First-principles data

formula  symmetry  system  method  remark  result  lab value
Br3 I1 Zn2  #115  -  r²SCAN  -  density ρ 5.087 g/cc; avg. NN distance r_NN 2.968 Å; length of lattice vector a 4.858 Å; c-axis length 6.881 Å; ⟨d_NN⟩ (Zn site, 8-fold coordination) 2.977 Å  -
Be1 Hg1 Mg2 Te6 Zn2  #5  -  GGA-PBEsol  -  directionally averaged hole effective mass (harmonic mean) 0.263 m_0; modulus of rigidity (Hill average) 18.18 GPa; E_Hill 48.03 GPa; maximum zone-centre phonon frequency ω_max of the modelled cell 438.2 cm^-1; excess enthalpy over a mechanical mixture of Imm2 MgHgZnTe3 and Imm2 MgBeZnTe3 -7.389 meV/atom; Poisson's ratio (Hill) 0.321  -
As1 Ca4 P11  #1  under biaxial strain of -1% in the (100) plane  GGA-PBEsol  -  ΔE vs. the undeformed cell 0.935 meV/atom; mean in-plane stress σ_∥ (positive = tensile) -0.736 GPa  -
Ga1 Na1 Te2  #164  -  r2SCAN+D3(BJ)  doubtful: the gap is so narrow that the bands may be crossed or inverted  theoretical E_g^dir 0.570 eV  -
Be1 Cd2 S2 Te1  #119  -  SevenNet-l3i5 (machine-learned potential)  -  elastic constant C11 63.94 GPa; elastic constant C12 35.36 GPa; elastic constant C13 50.36 GPa; elastic constant C33 86.44 GPa; elastic constant C44 -0.07 GPa  -
Al2 Co3 La1  #191  -  GGA-PBEsol  -  density of electronic states g(E) within roughly 0.4 eV on either side of the Fermi level 1.095 states/eV per atom; spin polarization near the Fermi level -26.05 %; maximum zone-centre phonon frequency ω_max of the modelled cell 413.6 cm^-1; largest local magnetic moment (spin contribution) 0.289 Bohr magnetons  -
Mg3 S4 Te2 Zn3  #156  -  r2SCAN+SOC  -  formation energy -1.0 eV per atom  -
Ba6 Ca3 Mg1 Sr2  #44  +1.5% uniaxial deformation along [100], cell otherwise fixed  PET-MAD-S 1.6 (machine-learned potential)  -  ΔE vs. the undeformed cell 0.739 meV/atom; applied uniaxial stress (σ > 0 for tension) 0.307 GPa  -
Sr2PtCo3  R-3m  -  r²SCAN  -  density of electronic states g(E) within roughly 0.2 eV on either side of the Fermi level 0.701 states/eV per atom; spin polarization near the Fermi level -58.50 %; largest local magnetic moment (spin contribution) 1.782 Bohr magnetons  -
Ba1 Cd1 H1 P1  #186  at the lattice parameters of BaCaPH  r²SCAN  doubtful  ε(0) 19  -
Al1 As2 Ga3 N2  #8  -  PET-OMat-S (machine-learned potential)  -  formation energy -0.2 eV per atom  -
Au3 Dy1 Ga2  #191  -  MACE-MPA-0 (machine-learned potential)  -  bulk modulus B_0 91 GPa  -
lanthanum tantalate (LaTaO4)  #13  -  DFT-LDA  -  atomic volume 13 A^3/atom  LaTaO4 (Cmc21): volume = 13.72 Å³/atom (diffraction)
chalcopyrite copper gallium sulfide  #122  under biaxial strain of -0.75% in the (001) plane  evGW0@PBEsol  -  theoretical E_g^dir 1.916 eV  unstrained CuGaS2 (I-42d): band gap = 2.33 eV
Ag1 Li1 Sb2 Sr2  #187  -  GGA-PBEsol  -  bulk modulus B_0 43 GPa  -
Br3 Hg3 N1  #6  -  HISS+SOC  -  average electron effective mass 0.25 m_0  -